Calculated properties

r²SCAN run on CaAgIn4 (Cmcm) finished: modulus of rigidity = 20 GPa, modulus of elasticity in tension = 54 GPa
r2SCAN+U run on pyrochlore yttrium pyrogermanate (Fd-3m) finished: modulus of rigidity = 124 GPa, modulus of elasticity in tension = 312 GPa
r²SCAN run on Nb5Si3B (P63/mcm) finished: modulus of rigidity = 136 GPa, modulus of elasticity in tension = 336 GPa
r2SCAN+U run on CaCoTi(AsO4)3 (R3c) finished: modulus of rigidity = 45 GPa, modulus of elasticity in tension = 119 GPa
r2SCAN+rVV10 run on Cs4As3 (Cmcm) finished: modulus of rigidity = 7 GPa, modulus of elasticity in tension = 19 GPa
r²SCAN run on K2Te2 (P63/mmc) finished: modulus of rigidity = 7 GPa, modulus of elasticity in tension = 18 GPa
r²SCAN run on Sc6SbSe4 (C2/m) finished: modulus of rigidity = 40 GPa, modulus of elasticity in tension = 102 GPa
r2SCAN+rVV10 run on In2Sb2Se5 (P-3m1) finished: modulus of rigidity = 19 GPa, modulus of elasticity in tension = 48 GPa
r2SCAN+rVV10 run on Na2HgS2 (P21/c) finished: modulus of rigidity = 12 GPa, modulus of elasticity in tension = 33 GPa
r²SCAN run on spinel Ni2CoO4 (Fd-3m) finished: modulus of rigidity = 72 GPa, modulus of elasticity in tension = 195 GPa
r²SCAN run on SrAgGe (P-6m2) finished: modulus of rigidity = 26 GPa, modulus of elasticity in tension = 65 GPa
GGA-PBEsol run on Hf3B3C (Cmcm) finished: modulus of rigidity = 188 GPa, modulus of elasticity in tension = 446 GPa
r²SCAN run on Ni2GaAl2 (P-3m1) finished: modulus of rigidity = 94 GPa, modulus of elasticity in tension = 232 GPa
r²SCAN run on MAX-phase Hf2AlC finished: modulus of rigidity = 114 GPa, modulus of elasticity in tension = 271 GPa
r²SCAN run on Zr3ZnN (Cmcm) finished: modulus of rigidity = 85 GPa, modulus of elasticity in tension = 211 GPa
r2SCAN+rVV10 run on Sc5Te8 (C2/m) finished: modulus of rigidity = 20 GPa, modulus of elasticity in tension = 50 GPa
r2SCAN+rVV10 run on Ba3Ge2B6O16 (P-1) finished: modulus of rigidity = 47 GPa, modulus of elasticity in tension = 118 GPa
r²SCAN run on Fe2VSi (Fm-3m) finished: modulus of rigidity = 132 GPa, modulus of elasticity in tension = 326 GPa
r²SCAN run on Sc7Ni2S2 (Imm2) finished: modulus of rigidity = 46 GPa, modulus of elasticity in tension = 117 GPa
r²SCAN run on Zr4C3N (R-3m) finished: modulus of rigidity = 181 GPa, modulus of elasticity in tension = 433 GPa
r2SCAN+rVV10 run on Sn4SiS6 (Cc) finished: modulus of rigidity = 7 GPa, modulus of elasticity in tension = 18 GPa
r²SCAN run on Hf2Ti3N4 (P-3m1) finished: modulus of rigidity = 143 GPa, modulus of elasticity in tension = 358 GPa
r²SCAN run on BaPo (barium polonide) (Fm-3m) finished: modulus of rigidity = 16 GPa, modulus of elasticity in tension = 41 GPa
r²SCAN run on Fe2Co3Si (Cmmm) finished: modulus of rigidity = 118 GPa, modulus of elasticity in tension = 298 GPa
r²SCAN run on TmS (thulium monosulfide) (Fm-3m) finished: modulus of rigidity = 52 GPa, modulus of elasticity in tension = 135 GPa
r²SCAN run on AlB2-type hafnium diboride (P6/mmm) finished: modulus of rigidity = 253 GPa, modulus of elasticity in tension = 572 GPa [expt.: shear modulus 223 GPa (ceramic), Young's modulus 500 GPa (polycrystal)]
r²SCAN run on BiCuTe2 (Pnma) finished: modulus of rigidity = 18 GPa, modulus of elasticity in tension = 46 GPa
r2SCAN+U run on MnP2O6 (manganese(II) metaphosphate) (C2/c) finished: modulus of rigidity = 38.8 GPa, modulus of elasticity in tension = 99.8 GPa
r2SCAN+rVV10 run on PX-phase lead titanate finished: modulus of rigidity = 46 GPa, modulus of elasticity in tension = 114 GPa [expt.: PbTiO3 (P4mm): Young's modulus 81 GPa (298 K)]
r²SCAN run on TiMoTc2 (Fm-3m) finished: modulus of rigidity = 126 GPa, modulus of elasticity in tension = 326 GPa
r²SCAN run on Hf2ZrN2 (R-3m) finished: modulus of rigidity = 143 GPa, modulus of elasticity in tension = 352 GPa
r²SCAN run on Co2N (dicobalt nitride) (Pnnm) finished: modulus of rigidity = 98 GPa, modulus of elasticity in tension = 252 GPa